Simulation summary

## S$_4$Zn$_3$ (Fd-3m)
PBE results
density: 4.055 g/cm³
mean distance to the nearest neighbour: 2.375 Å
lattice constant a: 10.21 Å
mean distance from the Zn site to its first shell of neighbours: 2.445 Å

## Mo$_2$Ni (Fm-3m)
PBEsol results
density: 9.052 g/cm³
mean distance to the nearest neighbour: 2.462 Å
lattice constant a: 5.687 Å
mean distance from the Mo site to its 4 nearest neighbours: 2.462 Å

## InB3P4 (R3m)
PBE results
density: 3.700 g/cm³
mean distance to the nearest neighbour: 2.038 Å
lattice constant a: 3.168 Å
lattice constant c: 41.99 Å
mean distance from the B site to its 4 nearest neighbours: 1.951 Å

## Al$_2$SSe (P-6m2), P-6m2-type order, 0% pairs of dissimilar atoms
r2SCAN+D3(BJ) results
density: 2.954 g/cm³
mean distance to the nearest neighbour: 2.373 Å
lattice constant a: 3.646 Å
lattice constant c: 32.22 Å

## 3C-silicon carbide
PBE results
density: 3.155 g/cm³
mean distance to the nearest neighbour: 1.899 Å
lattice constant a: 4.386 Å
shortest distance from Si to another atom: 1.899 Å
experiment: density 3.21 g/cm³ (3C), a = 4.36 Å (3C, 300 K)

## beta-As$_2$BaZn$_2$
PBE results
density: 5.880 g/cm³
mean distance to the nearest neighbour: 2.770 Å
lattice constant a: 4.158 Å
lattice constant c: 13.65 Å
mean distance from the Zn site to its 4 nearest neighbours: 2.593 Å
experiment: a = 4.12, c = 13.578 Å (powder, XRD)

## CaMoO$_6$Sr$_2$ (I4/m)
PBEsol results
density: 4.971 g/cm³
mean distance to the nearest neighbour: 2.079 Å
lattice constant a: 5.715 Å
lattice constant c: 8.329 Å
mean distance from the Ca site to its 6 nearest neighbours: 2.258 Å

## GeO$_8$SiSnTi (Imm2)
PBEsol results
density: 5.510 g/cm³
mean distance to the nearest neighbour: 1.856 Å
lattice constant a: 6.358 Å
lattice constant b: 6.419 Å
lattice constant c: 5.838 Å
mean distance from the Ti site to its 6 nearest neighbours: 1.955 Å

## MnCoIn (F-43m)
PBEsol results
density: 7.280 g/cm³
mean distance to the nearest neighbour: 2.568 Å
lattice constant a: 5.931 Å
mean distance from the In site to its 8 nearest neighbours: 2.568 Å

## tantalum disilicide (Cmcm)
PBEsol results
density: 8.869 g/cm³
mean distance to the nearest neighbour: 2.517 Å
lattice constant a: 3.542 Å
lattice constant b: 14.05 Å
lattice constant c: 3.567 Å
shortest distance from Ta to another atom: 2.615 Å
experiment: TaSi2 (C40, P6222): density 9.1 g/cm³

## AlCNb$_2$ MAX phase (P6$_3$/mmc)
r2SCAN results
density: 6.412 g/cm³
mean distance to the nearest neighbour: 2.355 Å
lattice constant a: 3.104 Å
lattice constant c: 13.96 Å
mean distance from the Al site to its 6 nearest neighbours: 2.870 Å
experiment: density 6.34 g/cm³ (polycrystal), a = 3.107, c = 13.888 Å (X-ray diffraction)

## HfVNi6 (P-6m2)
PBEsol results
density: 10.41 g/cm³
mean distance to the nearest neighbour: 2.481 Å
lattice constant a: 5.067 Å
lattice constant c: 4.173 Å
mean distance from the V site to its 12 nearest neighbours: 2.542 Å

## Co$_2$PdPtSi$_4$ (Pm)
PBEsol results
density: 8.502 g/cm³
mean distance to the nearest neighbour: 2.293 Å
lattice constant a: 5.282 Å
lattice constant b: 3.323 Å
lattice constant c: 5.917 Å
β of the conventional cell: 90.07 °

## C$_2$K$_2$Pd (P-3m1)
PBEsol results
density: 2.953 g/cm³
mean distance to the nearest neighbour: 2.098 Å
lattice constant a: 5.092 Å
lattice constant c: 5.226 Å
mean distance from the K site to its 3 nearest neighbours: 2.984 Å
experiment: a = 5.109 Å (295 K, synchrotron powder diffraction)

## GaIn$_2$Sb$_5$V$_2$ (Imm2)
PBE results
density: 5.167 g/cm³
mean distance to the nearest neighbour: 2.717 Å
lattice constant a: 4.540 Å
lattice constant b: 22.62 Å
lattice constant c: 6.321 Å
mean distance from the V site to its 4 nearest neighbours: 2.683 Å

## HfN$_2$Nb (P-6)
PBE results
density: 10.24 g/cm³
mean distance to the nearest neighbour: 2.131 Å
lattice constant a: 5.317 Å
lattice constant c: 5.949 Å
mean distance from the Nb site to its first shell of neighbours: 2.165 Å

## GeO$_2$SnTe$_2$ (Cmmm)
PBE results
density: 6.133 g/cm³
mean distance to the nearest neighbour: 2.385 Å
lattice constant a: 6.867 Å
lattice constant b: 11.73 Å
lattice constant c: 3.216 Å
mean distance from the Te site to its 3 nearest neighbours: 3.145 Å

## N$_8$W$_3$ (Cmmm)
PBE results
density: 8.154 g/cm³
mean distance to the nearest neighbour: 1.968 Å
lattice constant a: 6.632 Å
lattice constant b: 10.45 Å
lattice constant c: 3.899 Å
mean distance from the N site to its first shell of neighbours: 2.104 Å

## S$_3$SeSn$_4$ (Pm)
rev-vdW-DF2 results
density: 5.338 g/cm³
mean distance to the nearest neighbour: 2.674 Å
lattice constant a: 4.380 Å
lattice constant b: 4.063 Å
lattice constant c: 11.36 Å
β of the conventional cell: 90.06 °

## lead titanate (P4mm)
PBEsol results
density: 8.035 g/cm³
mean distance to the nearest neighbour: 1.998 Å
lattice constant a: 3.872 Å
lattice constant c: 4.177 Å
shortest distance from Pb to another atom: 2.516 Å
experiment: density 7.9 g/cm³ (single crystal), a = 3.905, c = 4.152 Å (tetragonal, 298 K)

## BeSeTeZn (P3m1)
PBEsol results
density: 5.214 g/cm³
mean distance to the nearest neighbour: 2.398 Å
lattice constant a: 3.961 Å
lattice constant c: 6.587 Å
mean distance from the Be site to its 4 nearest neighbours: 2.384 Å

## STeW (P-6m2)
PBE+D3(BJ) results
density: 9.298 g/cm³
mean distance to the nearest neighbour: 2.570 Å
lattice constant a: 3.308 Å
lattice constant c: 12.95 Å
mean distance from the W site to its 6 nearest neighbours: 2.570 Å

## O$_{10}$Sn$_3$Zr$_2$ (Cmmm)
PBE results
density: 6.031 g/cm³
mean distance to the nearest neighbour: 2.097 Å
lattice constant a: 6.873 Å
lattice constant b: 6.901 Å
lattice constant c: 16.22 Å
mean distance from the Zr site to its 6 nearest neighbours: 2.111 Å

## lead metastannate (R32)
PBE results
density: 8.038 g/cm³
mean distance to the nearest neighbour: 2.187 Å
lattice constant a: 5.963 Å
lattice constant c: 15.05 Å
mean distance from the Sn site to its 6 nearest neighbours: 2.142 Å
experiment: PbSnO3 (phase not stated): density 8.1 g/cm³